orthorhombic tellurium(IV) oxide (space group P2_12_12_1), wavelength: 532 by HSE06 with independent particles -> α_HSE06(532 nm) 0 per μm, electronic contribution to the relative permittivity from HSE06 bands at the independent-particle level 4.44, Vd (HSE06 bands) 23.4 [observed: TeO2 (alpha, tetragonal paratellurite, P41212): electronic permittivity = 5.38 (single crystal, along c, 300 K, FT-IR reflectance)]